Calculated properties

Compound & Space group & Case & Functional & Remark & Result & measured \\
\hline
two-layer pseudowollastonite (CaSiO3) & C2/c & Cu substituting for Ca (site 2 of 2), 1 in 6 & PBEsol & - & net spin moment of the cell 1 μB; largest spin moment on one atom 0.640 μB & - \\
tetragonal ScTaGa & #129 & (100) slab, film thickness 9.7 Å & rev-vdW-DF2 & - & density of states within about 0.2 eV of the Fermi level 0.930 states/eV per atom & - \\
monoclinic HfNi₂Si₃ & #12 & neutral interstitial carbon atom, 48-atom supercell & PBEsol & - & density of states within about 0.4 eV of the Fermi level 0.339 states/eV per atom & - \\
monoclinic InGa₄AlSb₆ & #8 & - & PET-MAD-S 1.6 (machine-learned potential) & - & bulk modulus 48 GPa & - \\
orthorhombic Er₄Co₄B₃C & #69 & - & HSE06 & - & theoretical band gap 0.00 eV & - \\
β-zirconium monosilicide & #63 & lead-for-silicon substitution, substituted fraction x = 1/12 & LDA & doubtful: it includes the strain energy of another functional's geometry & substitution energy 2.43 eV & - \\
rhombohedral MgLaSc₂Pd₄ & #166 & - & r2SCAN & - & lattice constant a 4.545 Å; lattice constant c 26.62 Å; density 7.099 g/cm³; mean distance to the nearest neighbour 2.779 Å; shortest distance between two atoms 2.673 Å & - \\
L12 Fe₃Pt & - & antimony-for-platinum substitution, substituted fraction x = 1/8 & PBEsol & doubtful & net spin moment of the cell 61.71 μB & - \\
rhombohedral ordered ZnSe₀.₆Te₀.₄ & #160 & (11-20) slab, film thickness 8.2 Å & HSE06 & - & theoretical smallest direct gap 2.644 eV & - \\
orthorhombic Ga₂GeO₅ & #63 & (010) slab, film thickness 9.8 Å & SevenNet-l3i5 (machine-learned potential) & - & surface energy 0.94 J/m2 & - \\
FeCoPdNi & P4mm & - & PBEsol & - & net magnetic moment 1.37 μB/atom & Fe0.25Co0.25Ni0.25Pd0.25 (alloy, Fm-3m): saturation moment per atom 1.458 μB (50 K, isothermal magnetization curve) \\
tetragonal Pt₆AgSn & #123 & - & PBEsol & - & density of states within about 0.4 eV of the Fermi level 0.846 states/eV per atom & - \\
monoclinic IrAg₂Zn₅ & #12 & neutral iridium monovacancy, 32-atom supercell & HSE06 & - & density of states within about 0.4 eV of the Fermi level 0.245 states/eV per atom & - \\
NiAs-type aluminum phosphide & #194 & neutral phosphorus monovacancy, phosphorus-rich, 48 atoms/cell & MACE-MPA-0 (machine-learned potential) & - & formation energy 0.95 eV & - \\
rhombohedral ordered Si₀.₅Ge₀.₅ & #160 & neutral silicon monovacancy (site 5 of 8), silicon-rich, 48 atoms/cell & r2SCAN & doubtful & formation energy 3.06 eV & - \\
Ca₂ScPd₃ & - & slab cut parallel to the (101) plane, ~10 Å thick, indexed on the ordered crystal's axes, outermost Ca replaced by La & HSE06 & - & work function 2.97 eV & - \\
trigonal Rh₂Ga₂Ge & #164 & aluminum-for-gallium substitution, substituted fraction x = 1/12 & HISS & - & density of states within about 0.4 eV of the Fermi level 0.332 states/eV per atom & - \\
L12 TaCo₃ & #221 & (311) slab, film thickness 4.3 Å & PBEsol & - & mean distance to the nearest neighbour 2.333 Å; distance between the film's outermost nuclei 3.145 Å; shortest distance between two atoms 2.256 Å & - \\
tetragonal ordered Hg₀.₅Zn₀.₅S & #115 & phosphorus-for-sulfur substitution, substituted fraction x = 1/16 & r2SCAN & - & substitution energy 1.93 eV & - \\
Cu2SnCl6 & R3 & sheet, 2 layers & HSE06+D3 & - & mean distance to the nearest neighbour 2.276 Å; height between the outermost atoms 9.056 Å; mean spacing of the layers 6.131 Å & - \\
tetragonal LaZrGe & #129 & neutral zirconium monovacancy, 24-atom supercell & r²SCAN+SOC & - & density of states within about 0.4 eV of the Fermi level 1.084 states/eV per atom & - \\
1T-titanium ditelluride & #164 & bismuth-for-titanium substitution, substituted fraction x = 1/9 & optB88-vdW & - & density of states within about 0.4 eV of the Fermi level 0.513 states/eV per atom & - \\
cubic rubidium hexafluorotitanate & - & - & HSE06 & - & theoretical widest gap near the Fermi level 7.335 eV; theoretical gap between filled and empty levels 7.335 eV & - \\
tetragonal AgAl₇ & #123 & neutral aluminum monovacancy (site 1 of 4), 32-atom supercell & v2-sregTM & - & density of states within about 0.4 eV of the Fermi level 0.382 states/eV per atom & - \\